Formula & Space group & Case & observed & Method & Result \\
\hline
GdAg₁₄Cd₆InSn₆Te₁₄Se₁₄ & P1 & - & - & r²SCAN+rVV10 & modulus of elasticity in shear 11 GPa; Young's modulus of elasticity 30 GPa \\
Ho₂₁Ga₄₀Sb₂ & P1̄ & - & - & HSE06 hybrid DFT & mass per unit volume 8.21 g/cm3; signed distance to the hull of all other phases (positive above) 35 meV atom⁻¹ \\
CsTh₂Ga₅ & R3̄m & - & - & r²SCAN+rVV10 & mass per unit volume 7.18 g/cm3; signed distance to the hull of all other phases (positive above) 34 meV atom⁻¹; cohesive energy E_c 4.16 eV/atom; total density of states (TDOS) at E_F 0.28 per eV per atom \\
WNi₆Sn & P2₁/m & - & - & r2SCAN meta-GGA & signed distance to the hull of all other phases (positive above) 31 meV atom⁻¹; total density of states (TDOS) at E_F 0.56 per eV per atom \\
CaAlSiO4F & C2/c & - & formation enthalpy -2728 kJ/mol (298.15 K, thermodynamic retrieval using the calorimetric entropy) & r2SCAN meta-GGA & formation enthalpy -3.44 eV/atom \\
Sc₂Ti₃CN₄ & I4/mmm & - & - & r2SCAN meta-GGA & magnetic moment per atom 0.00 μB/atom \\
Na₄Zr₄In₃N₂ & P3m1 & - & - & r²SCAN+rVV10 & formation enthalpy -0.75 eV/atom \\
Li₄Ca₃Si₂N₆ & C2/c & - & - & an estimate of Ce³⁺'s light (r²SCAN+U ΔSCF and a learned potential's force constants, scaled to measurement) & predicted energy of the 5d–4f luminescence of Ce³⁺ 1.33 eV \\
KNaIn2S4 & R-3m & - & - & r2SCAN meta-GGA & magnetic moment per atom 0.00 μB/atom \\
(AsF₅)₁₅(COF₄) & Cm & - & - & HSE06 hybrid DFT & calculated band gap 5.75 eV \\
Hf₂Si₃ & Pmma & - & - & r2SCAN meta-GGA & V/N 17.7 Å³ per atom \\
Ta₃Pt₂B₄ & Immm & - & - & r2SCAN meta-GGA & B_0 298 GPa \\
Ba₂C₃ (001) surface & C2/m & - & - & r²SCAN+rVV10 & surface energy γ 0.64 J m-2 \\
In₁₂GeSi₁₂Se₃₅ & Cm & - & - & r²SCAN+rVV10 & modulus of elasticity in shear 18 GPa; Young's modulus of elasticity 45 GPa \\
Ti₂TaN₃ & P6₃/mmc & Hᵢ & - & r2SCAN meta-GGA & H binding energy (one added atom) -1.00 eV; excess volume of the cell with one added H atom over the pristine cell 2.9 Å^3; net cell magnetic moment change ΔM for one added H atom 0.00 μB \\
Ta₁₅NbW₁₆O₈₇Te & Cm & - & - & r²SCAN+rVV10 & mass per unit volume 6.44 g/cm3; signed distance to the hull of all other phases (positive above) 76 meV atom⁻¹; cohesive energy E_c 6.88 eV/atom \\